Simulation summary

crystal & symmetry & system & method & remark & result & lab value \\
\hline
Mg$_{2}$RhAl$_{3}$ & R$\bar{3}$m & at 20 GPa & r2SCAN & - & relative volume change -13.74 % & - \\
LuNiC2 & P4/nmm & - & PET-OMat-S (machine-learned potential) & - & elastic constant C$_{44}$ 63.31 GPa; Hill-averaged Poisson ratio 0.292; v$_{L}$ (polycrystal) 5.424 km/s; shear sound speed (polycrystalline) 2.937 km/s; Debye temperature from elastic constants 438.6 K & LuNiC2 (monoclinic CDW superstructure, Cm): Debye temperature 500 K (single crystal, calorimetric, low temperature specific heat) \\
InBr & Cmcm & - & PBEsol & without LO-TO splitting & highest Γ-point phonon frequency 102 cm-1 & - \\
MnPt$_{2}$Pd$_{8}$ & C2/m & AFM, alternating (001) planes & r2SCAN & - & calculated E$_{gap}$ 0.0 eV & - \\